formula	symmetry	case	functional	remark	result	experiment
NiC2N2SeS	Cm, no. 8	spins up-up-down	rev-vdW-DF2	-	highest spin magnetic moment among all atomic sites 1.206 Bohr magnetons	-
NbO	P4/nmm	-	vdW-DF3-opt2	-	volume per atom 12 Å3/atom	NbO (Pm-3m): volume 12.44 Å³/atom (diffraction)
AgSeO2F	P21/m, no. 11	-	DFT (PBEsol)	-	enthalpy of formation -0.8 eV atom⁻¹	-
FePt6Ni	P4/mmm	+1% biaxial strain in the (001) plane	EAM (force field)	-	volume per atom 14 Å3/atom	-
Nb2NiAl3	R-3m, no. 166	-	DFT (PBEsol)	-	N(E) within ~0.2 eV of EF 0.611 states/eV per atom; arithmetic mean of the Voigt and Reuss shear moduli 113.2 GPa; E_VRH 277.3 GPa; elastic tensor component C11 317.1 GPa; elastic tensor component C12 72.33 GPa; elastic tensor component C13 105.0 GPa	-
Sr6MoW3O18	R3, no. 146	-	DFT (PBEsol)	doubtful	average electron effective mass 7.27 mₑ	-
MgCd3ZnS3Se2	P1	P1 order with 45% unlike pairs	r²SCAN+SOC	doubtful: it includes the strain energy of another functional's geometry	total energy with respect to the Cm configuration with 37% unlike-atom pairs -7.996 meV/atom	-
Hg2TlAlCl4	Cm, no. 8	-	AM05	doubtful: it relaxed to a cell whose proportions differ from the given one's by over 8%	calculated smallest direct gap 1.509 eV	-
Ba2AgIn4Al3	P-4m2, no. 115	-	BEEF-vdW	doubtful	N(E) within ~0.2 eV of EF 0.368 states/eV per atom	-
Pb3SSe2	P-3m1, no. 164	-	PET-MAD-S 1.6 (machine-learned potential)	-	volume per atom 29 Å3/atom	-
Y2Ir6B	Fm-3m, no. 225	+2% biaxial strain in the (001) plane	DFT-LDA	-	N(E) within ~0.2 eV of EF 0.487 states/eV per atom	-
TaMoIr2Co4	Cmmm, no. 65	-	DFT (PBEsol)	-	volume per atom 12 Å3/atom	-